[PBE0@PBE] lithium borocarbide (LiBC) [P6₃/mmc], neutral Oᵢ, 54 atoms per supercell: computed largest energy gap near the Fermi level = 2.175 eV, computed highest occupied to lowest unoccupied eigenvalue gap = 2.175 eV
[mBJ] SiGe5N8 [Pm], Ce substituting for Ge (site 3 of 5), 20% Ce: computed largest energy gap near the Fermi level = 1.597 eV, computed highest occupied to lowest unoccupied eigenvalue gap = 1.597 eV
[DFT-PBEsol] TeSe₅ [P1], neutral Teᵢ, 30 atoms per supercell (remark: doubtful): computed largest energy gap near the Fermi level = 0.335 eV, computed highest occupied to lowest unoccupied eigenvalue gap = 0.335 eV
[PBEsol+D3(BJ)] CuBiSCl₂ [Cmcm], As_S, 1 out of 6: computed largest energy gap near the Fermi level = 0.677 eV, computed highest occupied to lowest unoccupied eigenvalue gap = 0.000 eV [expt.: CuBiSCl2 (Cmcm): optical gap 1.25 eV (at an unstated temperature, by diffuse reflectance, on a polycrystalline sample)]
[DFT-PBEsol] Cd3S2Se [P31m], neutral S vacancy (site 2 of 2), 36-atom cell: computed largest energy gap near the Fermi level = 1.411 eV, computed highest occupied to lowest unoccupied eigenvalue gap = 1.411 eV
[DFT-PBEsol] Hf₃Si₃N₈ [R3], neutral V_Si, 28 atoms per supercell: computed largest energy gap near the Fermi level = 1.681 eV, computed highest occupied to lowest unoccupied eigenvalue gap = 1.681 eV
[DFT (LDA)] AlGaMgO₄ [R3m], neutral Liᵢ, 28 atoms per supercell: computed largest energy gap near the Fermi level = 2.666 eV, computed highest occupied to lowest unoccupied eigenvalue gap = 0.000 eV
[HSEsol] alpha-silicon nitride, neutral V_N (site 2 of 4), 28 atoms per supercell: computed largest energy gap near the Fermi level = 3.096 eV, computed highest occupied to lowest unoccupied eigenvalue gap = 0.000 eV, net spin magnetization integrated over the cell = 1 μB, highest spin magnetic moment among all atomic sites = 0.109 μB [expt.: undoped Si3N4 (P31c): optical gap 5.6 eV (powder, diffuse reflectance edge)]
[PBE0@PBE] Cd₂I₃Cl [R-3m], neutral Cl_I, 24 atoms per supercell: computed largest energy gap near the Fermi level = 3.662 eV, computed highest occupied to lowest unoccupied eigenvalue gap = 3.662 eV
[DFT-PBE] WMoSe₃Te [P3m1], P_Te, 1 out of 4 (remark: doubtful): computed largest energy gap near the Fermi level = 0.624 eV
[DFT-r2SCAN] GaInN2 [P3m1]: computed largest energy gap near the Fermi level = 0.659 eV, computed highest occupied to lowest unoccupied eigenvalue gap = 0.659 eV [expt.: In0.5Ga0.5N (alloy, wurtzite, P63mc): band gap 1.75 eV (film, 295 K, optical absorption)]
[HSE06@PBE] silica (SiO₂) [P6₃22], neutral V_Si, 36 atoms per supercell: computed largest energy gap near the Fermi level = 4.335 eV, computed highest occupied to lowest unoccupied eigenvalue gap = 0.913 eV, net spin magnetization integrated over the cell = 4 μB, highest spin magnetic moment among all atomic sites = 0.551 μB [expt.: undoped SiO2 (phase not stated): band gap 9.0 eV (indirect)]
[DFT-PBEsol] SnGe3Si2N8 [Pm]: computed largest energy gap near the Fermi level = 2.163 eV, computed highest occupied to lowest unoccupied eigenvalue gap = 2.163 eV
[DFT-PBE] GeSi₂N₄ [Pm], neutral Si_Ge (site 2 of 2), 28 atoms per supercell: computed largest energy gap near the Fermi level = 3.809 eV, computed highest occupied to lowest unoccupied eigenvalue gap = 3.809 eV
[DFT-HSE06] Ga₄TeSeS₂ [P3m1], neutral Teᵢ, 32 atoms per supercell: computed largest energy gap near the Fermi level = 0.784 eV, computed highest occupied to lowest unoccupied eigenvalue gap = 0.784 eV
[DFT-PBE] Hf3TiO8 [I-42m], neutral O vacancy (3-fold site), 24-atom cell: computed largest energy gap near the Fermi level = 2.405 eV, computed highest occupied to lowest unoccupied eigenvalue gap = 0.621 eV
[r2SCAN+D3(BJ)] Al5P2As3 [R3m]: computed largest energy gap near the Fermi level = 1.673 eV, computed highest occupied to lowest unoccupied eigenvalue gap = 1.673 eV
[r2SCAN0] InGaAl₂P₄ [P3m1]: computed largest energy gap near the Fermi level = 2.916 eV, computed highest occupied to lowest unoccupied eigenvalue gap = 2.916 eV
[DFT-PBE] YNbO4 [P2/c]: computed largest energy gap near the Fermi level = 3.341 eV, computed highest occupied to lowest unoccupied eigenvalue gap = 3.341 eV [expt.: YNbO4 (monoclinic fergusonite, C2/c): band gap 4.55 eV (powder, UV-vis diffuse reflectance)]
[DFT-PBEsol] zinc-blende ZnS [F-43m], P substituting for S, 1 in 16: computed largest energy gap near the Fermi level = 1.928 eV, computed highest occupied to lowest unoccupied eigenvalue gap = 0.000 eV [expt.: undoped ZnS (zincblende, F-43m): band gap 3.66 eV (300 K)]
[LAK] chalcopyrite BeSnAs₂ [I-42d]: computed largest energy gap near the Fermi level = 1.266 eV, computed highest occupied to lowest unoccupied eigenvalue gap = 1.266 eV
[DFT (LDA)] double perovskite Ba2ScNbO6 [Fm-3m]: computed largest energy gap near the Fermi level = 2.672 eV, computed highest occupied to lowest unoccupied eigenvalue gap = 2.672 eV
[DFT-HSE06] SrCaF₄ [P4/mmm], neutral V_Sr, 48 atoms per supercell: computed largest energy gap near the Fermi level = 8.357 eV, computed highest occupied to lowest unoccupied eigenvalue gap = 0.357 eV, net spin magnetization integrated over the cell = 2 μB, highest spin magnetic moment among all atomic sites = 0.227 μB
[DFT-HSE06] Mg₂CdO₃ [P-3m1], P_O (next to 3 Cd and 3 Mg), 1 out of 12 (remark: doubtful): computed largest energy gap near the Fermi level = 0.842 eV, net spin magnetization integrated over the cell = 1 μB, highest spin magnetic moment among all atomic sites = 0.335 μB
[DFT-PBE] LaAgO₂ [R-3m], neutral Oᵢ, 28 atoms per supercell: computed largest energy gap near the Fermi level = 1.799 eV, computed highest occupied to lowest unoccupied eigenvalue gap = 0.496 eV
[revTPSS] HZO (HfZrO₄) [P-4m2]: computed largest energy gap near the Fermi level = 4.365 eV, computed highest occupied to lowest unoccupied eigenvalue gap = 4.365 eV
[DFT-r2SCAN] Al₄P₃Sb [Cm], neutral Alᵢ, 32 atoms per supercell: computed largest energy gap near the Fermi level = 0.604 eV, computed highest occupied to lowest unoccupied eigenvalue gap = 0.000 eV
[DFT-r2SCAN] sodium yttrium fluoride (NaYF₄) [R-3m], Sc_Y, 1 out of 4: computed largest energy gap near the Fermi level = 6.561 eV, computed highest occupied to lowest unoccupied eigenvalue gap = 6.561 eV
[DFT-PBEsol] LuYO₃ [P3m1]: computed largest energy gap near the Fermi level = 4.311 eV, computed highest occupied to lowest unoccupied eigenvalue gap = 4.311 eV
[DFT-PBEsol] Be₂ZnCd₃Te₆ [P1], neutral V_Te (site 4 of 6), 36 atoms per supercell: computed largest energy gap near the Fermi level = 1.532 eV, computed highest occupied to lowest unoccupied eigenvalue gap = 1.532 eV
[PBEsol0] Pb₂SSe [R-3m], neutral Pbᵢ, 28 atoms per supercell: computed largest energy gap near the Fermi level = 1.247 eV, computed highest occupied to lowest unoccupied eigenvalue gap = 1.247 eV [expt.: undoped PbS0.5Se0.5 (alloy, Fm-3m): band gap 0.33 eV (300 K)]
[DFT-HSE06] ScCu₂AlO₄ [P-3m1], neutral V_O (next to 1 Cu and 3 Sc), 32 atoms per supercell: computed largest energy gap near the Fermi level = 2.165 eV, computed highest occupied to lowest unoccupied eigenvalue gap = 2.165 eV